Calculated properties

crystal & symmetry & system & experiment & method & calculated bandgap [eV] \\
\hline
CoNi4Si10 (100) surface & I4/m & 8.5 Å thin film & - & OFR2 & 0.00 \\
Mg2SeTe (110) surface & P4/mmm & 8.6 Å thin film & - & mBEEF & 1.69 \\
KTaO3 (potassium tantalum oxide) & R-3 & (11-20) facet, 8.1 Å thin film & KTaO3 (Pm-3m): band gap = 3.5 eV (n-type) & HISS & 6.64 \\
MgCu2SiS2Se2 (110) surface & Fmm2 & 13.8 Å thin film & - & LDA & 0.91 \\
BaSrAgBi & F-43m & (110) surface, 8.6 Å film & - & LDA & 0.00 \\
SrZrPt2 & P4/mmm & - & - & optB86b-vdW & 0.00 \\
MgSc5Cu6 & Immm & - & - & HSE06 & 0.00 \\
Co2Ni2InSnSb2 & Pmm2 & - & - & HSE06 & 0.00 \\
Ir2CoGe4 & - & (110) film, about 10 Å thick (on the ordered crystal's own axes), with Al for the outermost Ge & - & HSE06 & 0.00 \\
Ba2ZrTiO6 & Fm-3m & - & Ba2ZrTiO6 (alloy, Pm-3m): band gap = 3.3 eV (diffuse reflectance) & PBEsol+U & 2.48 \\
MgRhIn2 & Cmcm & (001) surface, 16.8 Å film & - & HSE06 & 0.00 \\
MgIrRhAl & F-43m & (110) surface, 8.5 Å film & - & r²SCAN & 0.00 \\
Cs4KH5 & R-3m & - & - & HSE06 & 3.35 \\
Au5Cu & - & (010) thin film, thickness ≈ 8 Å, indexed as {11-20} in the underlying hexagonal cell, Ag substituted for the outermost Au & - & vdW-DF-cx & 0.00 \\
FeCo2 (11-20) surface & P-3m1 & 7.9 Å thin film & - & BEEF-vdW & 0.00 \\
Cd2ZnTe3 (010) surface & Cc & 6.7 Å thin film & - & WC & 1.73 \\